Calculated properties

When RuGa2Al6 in P-62m is calculated with MACE-MPA-0 (machine-learned potential), the mean atomic volume is 15.9 Å³ per atom.

We ran SCAN+rVV10 on ZnHfN2 in P3m1 and found that its mean atomic volume is 11.8 Å³ per atom.

When In3Se4 in R-3m (-1.2% uniaxial strain along [1-100]) is calculated with rVV10, the mean atomic volume is 26.3 Å³ per atom.

We ran GGA-PBEsol on SrSi2-type BaSi2 ((001) plane strained biaxially by +1.5%) and found that its mean atomic volume is 25.1 Å³ per atom. As measured, unstrained BaSi2 (P-3m1) has a volume of 25.20 Å³/atom (diffraction).

When Cs2TlAlCl6 in Fm-3m ((111) plane strained biaxially by -1.5%) is calculated with r²SCAN, the mean atomic volume is 30.8 Å³ per atom.

When La2CuN3 in Immm is calculated with MACE-MPA-0 (machine-learned potential), the mean atomic volume is 15.1 Å³ per atom.

When Sr2MnWO6 in P21/c (+1.6% biaxial strain in the (100) plane) is calculated with r²SCAN (remark: not the ground state), the mean atomic volume is 13.1 Å³ per atom. As measured, unstrained Sr2MnWO6 (P21/c) has a volume of 12.92 Å³/atom (diffraction).

We ran r²SCAN on Cs2PdF3Br in Amm2 (-2.25% biaxial strain in the (001) plane) and found that its mean atomic volume is 25.6 Å³ per atom.

When SrB6 in Pm-3m is calculated with GGA-PBEsol, the mean atomic volume is 10.4 Å³ per atom.

We ran HSE on LaRuPbSi in P2_1/m and found that its mean atomic volume is 22.1 Å³ per atom.

We ran r²SCAN on CdZn2STe2 in C222 (+1% biaxial strain in the (001) plane) and found that its mean atomic volume is 25.0 Å³ per atom.

We ran vdW-DF3-opt2 on Zr2Au2C in R-3m and found that its mean atomic volume is 17.2 Å³ per atom.

When NaAlW2O8 in P-3m1 is calculated with HSE, the mean atomic volume is 14.3 Å³ per atom.

We ran r²SCAN on Pd3NiSn2Sb6 in R-3 ((10-10) plane strained biaxially by +1%) and found that its mean atomic volume is 22.8 Å³ per atom.

When Cs2NaNbOF5 in I4mm (-1% uniaxial strain along [110]) is calculated with r²SCAN, the mean atomic volume is 17.3 Å³ per atom.

We ran HSE on RbLiPbF6 in P312 and found that its mean atomic volume is 18.0 Å³ per atom.